Computed values

Measurements on Al0.25Ga0.75N (alloy) find an optical gap of 4.2 eV (film, nanostructure, 10 K, approximate absorption edge, waveguide layer in GaN quantum dot heterostructure, photoluminescence excitation). According to DFT-PBEsol, Ga3AlN4 in P3m1 has a calculated max. energy gap near EF of 2.184 eV and a calculated HOMO-LUMO gap of 2.184 eV.
At the HSE06@PBE level, a free-standing 2D crystal of ordered AlTe0.25Se0.25S0.5 shows a calculated max. energy gap near EF of 2.235 eV and a calculated HOMO-LUMO gap of 2.235 eV.
Experimentally, undoped InGaP2 (alloy, F-43m) has a band gap of 1.9 eV (295 K). According to PBEsol+D3, As substituting for P (site 2 of 6) in InGaP2 in Cm (1 in 18) has a calculated max. energy gap near EF of 0.541 eV and a calculated HOMO-LUMO gap of 0.541 eV.
According to hybrid DFT (HSE06), the neutral Cu(i) defect in ordered Na0.75Li0.25I in P-43m (32-atom host supercell) has a calculated max. energy gap near EF of 3.067 eV, a calculated HOMO-LUMO gap of 0.654 eV, a total spin moment ms of the cell of 1 μ_B and a largest atomic spin magnetic moment of 0.207 μ_B.
According to DFT-PBEsol, W substituting for Ta in Al2TaNbO8 in Pnc2 (1 in 4) has a calculated max. energy gap near EF of 2.444 eV and a calculated HOMO-LUMO gap of 0.000 eV.
Measurements on Li3PO4 (Pnma) find an optical gap of 8.37 eV (single crystal, 78 K, optical absorption edge at K = 100 cm-1). At the HSE06@PBE level, beta-lithium orthophosphate shows a calculated max. energy gap near EF of 7.694 eV and a calculated HOMO-LUMO gap of 7.694 eV.
At the hybrid DFT (HSE06) level, sodium octafluoroprotactinate (Na3PaF8) in I4/mmm shows a calculated max. energy gap near EF of 6.871 eV and a calculated HOMO-LUMO gap of 6.871 eV.
According to mBJ, ordered Ga0.125Al0.875As0.5Sb0.5 in Cm has a calculated max. energy gap near EF of 1.161 eV and a calculated HOMO-LUMO gap of 1.161 eV.
At the HSE06@PBE level, the N(P) defect (site 1 of 3) in ordered AlP0.5As0.5 in P3m1 (1 of 12 replaced) shows a calculated max. energy gap near EF of 1.297 eV and a calculated HOMO-LUMO gap of 1.297 eV.
According to hybrid DFT (HSE06), the Cu(Zr) defect in ordered Hf0.5Zr0.5O2 in P-4m2 (1 of 4 replaced) has a calculated max. energy gap near EF of 3.797 eV, a calculated HOMO-LUMO gap of 1.113 eV, a total spin moment ms of the cell of 1 μ_B and a largest atomic spin magnetic moment of 0.325 μ_B.
According to HSE06+D3(BJ), LiAgTa2O6 in R3 has a calculated max. energy gap near EF of 3.770 eV and a calculated HOMO-LUMO gap of 3.770 eV.
According to hybrid DFT (HSE06), ordered Cd0.5Zn0.5S in P3m1 has a calculated max. energy gap near EF of 2.644 eV and a calculated HOMO-LUMO gap of 2.644 eV.